DFT results

Crystal  Symmetry  System  Method  Remark  Result  measured
Sr2GeSe3  P-3m1  on the lattice of Sr2SnSe3  HSE06  -  computed lowest direct bandgap 2.244 eV  -
zinc-blende SiGe  F-43m  +3.6% shear strain between [001] and [110]  r²SCANh  -  computed lowest direct bandgap 2.363 eV; strain energy 6.768 meV per atom; σ_shear 2.859 GPa  -
Ba2Br5  #72  -1.5% biaxial strain in the (001) plane  PBEsol  without LO-TO splitting  highest-frequency Γ mode without LO–TO splitting 152 cm-1  -
Ru2HfSi2  #139  -  HSE06  -  density of states N(E) averaged over approximately E_F ± 0.2 eV 0.237 states/eV per atom  -
Pt4ZrMg3  #229  -  LDA  -  density of states N(E) averaged over approximately E_F ± 0.2 eV 0.555 states/eV per atom  -
Ga3Sc4N7  #160  -  HSE12s  -  computed lowest direct bandgap 2.498 eV; hole effective mass (harmonic mean over directions) 0.674 m_0  -
SnIrZrLi  #216  -  vdW-DF-cx  without LO-TO splitting  highest-frequency Γ mode without LO–TO splitting 396 cm-1  -
ilmenite SnZnO3  -  +2.4% uniaxial strain along [0001]  HSE06  -  computed lowest direct bandgap 3.426 eV; strain energy 3.758 meV per atom; σ (uniaxial, tension positive) 4.409 GPa  unstrained SnZnO3 (R-3): optical gap 3.7 eV (at an unstated temperature, by optical absorption)